DFT results

Experiment gives La (Fm-3m) a volume of 37.30 Å³/atom (diffraction). At the DFT (r2SCAN) level, lanthanum (P-3m1, trigonal) (ISPIN = 1) shows an average volume per atom of 37.8 A^3/atom.
According to r2SCAN+rVV10, thallium metavanadate (Pbcm, orthorhombic) has an average volume per atom of 16.1 A^3/atom.
At the DFT (r2SCAN) level, Zr32N33 (P-43m, cubic) (ISPIN = 1) shows an average volume per atom of 12.1 A^3/atom.
According to r2SCAN+rVV10, lanthanum diantimonide (Cmce, orthorhombic) has an average volume per atom of 30.7 A^3/atom.